MnCu4ZnAl2 (P4/mmm) / MS0 / N(E) within ~0.4 eV of EF 0.332 states/eV per atom / spin polarization ratio near the Fermi energy -21.71 % / largest on-site spin moment 3.676 μB
Sn₃Pb₃SeSTe₄ (P1), 2/2 superlattice / DFT-HSE06 / mass density 6.989 g cm⁻³ / mean distance to the closest neighbouring atom 2.933 Å / unit cell dimension a 7.710 Å / b-axis length 8.879 Å / unit cell dimension c 11.10 Å / average bond length from S to its 6 closest atoms 3.053 Å
CaNiPdGeSi (P4/nmm), 1 + 1 superlattice / MS-PBEl (remark: doubtful: it includes the strain energy of another functional's geometry) / formation energy -0.65 eV per atom
Hf2ZrTiC2Si2 (Pm), 1 + 1 superlattice / SevenNet-l3i5 (machine-learned potential) / compression modulus 160 GPa
Ta₂NiRh (P2/m), 2/2 superlattice / MACE-MPA-0 (machine-learned potential) / formation energy -0.30 eV per atom
LaAg₂Al₂ (I4/mmm) / DFT-r2SCAN / V/N 21.5 Å³ per atom
Ba2MoWO8 (P2/c), 2 + 2 superlattice / HSE12s / calculated bandgap 5.78 eV
Y₂Co₃Ru₃Ni₄ (P6/mmm), 2/2 superlattice / DFT-PBEsol / N(E) within ~0.4 eV of EF 1.238 states/eV per atom / spin polarization ratio near the Fermi energy -33.30 % / largest on-site spin moment 1.446 μB
NbPtSi (Pnma) / PBEsol+DMFT / largest long-lived d-shell local moment in the paramagnetic state 0.125 μB / largest instantaneous d-electron local moment 1.742 μB / quasiparticle mass enhancement factor m*/mb 1.099
BaAg₂SbAs (I4mm), 3/3 superlattice / MACE-MPA-0 (machine-learned potential) / formation energy -0.49 eV per atom
NbWIr₆ (P6̄m2), 1/1 superlattice / DFT-HSE06 (remark: doubtful: it includes the strain energy of another functional's geometry) / formation energy -0.62 eV per atom
NiAuCuIn (P4₂/mmc) / MACE-MPA-0 (machine-learned potential) / G_VRH 28.01 GPa / modulus of elasticity (Hill average) 78.45 GPa / C11 191.6 GPa / C12 73.88 GPa / C13 129.2 GPa / C33 135.2 GPa
Nb₃Co (Pm3̄n) / DFT-HSE06 / formation energy 0.13 eV per atom
SrCo₂Ga (Pmmn) / MACE-MPA-0 (machine-learned potential) / formation energy -0.13 eV per atom
SrNiRuSi2 (I-4m2) / SevenNet-0 (machine-learned potential) / C44 36.98 GPa / highest Gamma-point phonon wavenumber of the calculated cell 360.0 cm⁻¹ / Hill-averaged Poisson ratio 0.310 / longitudinal wave speed cL in a polycrystal 4.832 km s⁻¹ / vt (polycrystal) 2.535 km s⁻¹ / Debye temperature from elastic wave velocities 322.5 K
BaAg₂ZnSi (Imm2) / DFT-r2SCAN / unit cell dimension a 4.534 Å / b-axis length 4.643 Å / unit cell dimension c 10.75 Å / mass density 6.554 g cm⁻³ / mean distance to the closest neighbouring atom 2.789 Å / average bond length from Si to its 4 closest atoms 2.654 Å
ordered Si₀.₅Ge₀.₅S₂ (P3̄m1), 1/1 superlattice / rVV10 / V/N 19.5 Å³ per atom
AlAg (P-6m2), 3 + 3 superlattice / DFT-HSE06 / V/N 17.0 Å³ per atom; vs expt.: AlAg (R-3m): volume 17.18 Å³/atom (diffraction)
ordered Hf₀.₅Ti₀.₅Ag (P4mm), 1/1 superlattice / SCAN (remark: doubtful: the average over energy may be far from the value at the Fermi level itself, and can even change the other way) / N(E) within ~0.4 eV of EF 0.489 states/eV per atom
Heusler MnCo₂Ge / PBEsol+DMFT / largest long-lived d-shell local moment in the paramagnetic state 3.367 μB / largest instantaneous d-electron local moment 3.553 μB
Ti₄NiPt (P4/nmm), 2/2 superlattice / DFT-PBEsol / calculated bandgap 0.00 eV
TiNiPt₂Al₂ (Amm2) / HSE12 / N(E) within ~0.4 eV of EF 0.456 states/eV per atom
K2TiCl5 (P4/mmm) / DFT-r2SCAN / V/N 29.2 Å³ per atom
AuIn2 (I4/mcm) / DFT-r2SCAN / mass density 10.59 g cm⁻³ / mean distance to the closest neighbouring atom 2.933 Å / unit cell dimension a 6.798 Å / unit cell dimension c 5.787 Å / average bond length from Au to its 10 closest atoms 2.941 Å; vs expt.: AuIn2 (Fm-3m): density 10.3 g/cm³